DFT results

Calculations on AlTi₂C MAX phase in P6₃/mmc, no. 194 with DFT (LDA) yield an elastic stiffness coefficient c33 of 294 GPa, an elastic stiffness coefficient c44 of 119 GPa and an elastic stiffness coefficient c66 of 131 GPa.
Calculations on RhAs₃ in Im3̄, no. 204 with AM05 yield an elastic stiffness coefficient c33 of 245 GPa, an elastic stiffness coefficient c44 of 74.8 GPa and an elastic stiffness coefficient c66 of 74.8 GPa.
With rVV10, we obtain for rock-salt LiCl in Fm3̄m, no. 225 an elastic stiffness coefficient c33 of 61.2 GPa, an elastic stiffness coefficient c44 of 26.1 GPa and an elastic stiffness coefficient c66 of 26.1 GPa. In the lab, it shows a C44 of 24.9 GPa (rock salt, single crystal).
With DFT (PBE), we obtain for cubic BaSnO3 in Pm-3m an elastic stiffness coefficient c33 of 251 GPa, an elastic stiffness coefficient c44 of 89.7 GPa and an elastic stiffness coefficient c66 of 89.7 GPa.
With PBE0, we obtain for skutterudite Ru₄PrP₁₂ an elastic stiffness coefficient c33 of 332 GPa, an elastic stiffness coefficient c44 of 118 GPa and an elastic stiffness coefficient c66 of 118 GPa.
Calculations on hexagonal close-packed Re with r2SCAN0 yield an elastic stiffness coefficient c33 of 805 GPa, an elastic stiffness coefficient c44 of 138 GPa and an elastic stiffness coefficient c66 of 240 GPa. When it is measured, the C33 is 717 GPa (hexagonal, single crystal, 293 K, ultrasonic), the C44 is 161 GPa (single crystal) and the C66 is 171.4 GPa (hexagonal, single crystal, 298 K).
Calculations on rhombohedral BiFeO3 in R3c with revTPSS yield an elastic stiffness coefficient c33 of 148 GPa, an elastic stiffness coefficient c44 of 41.1 GPa and an elastic stiffness coefficient c66 of 46.4 GPa. In experiments on it, the C44 is 40 GPa (by acoustic pump-probe spectroscopy, on a single crystal).
With r2SCAN+U, we obtain for triclinic WCuO₄ in P1̄, no. 2 an elastic stiffness coefficient c33 of 199 GPa, an elastic stiffness coefficient c44 of 78.4 GPa and an elastic stiffness coefficient c66 of 74.6 GPa.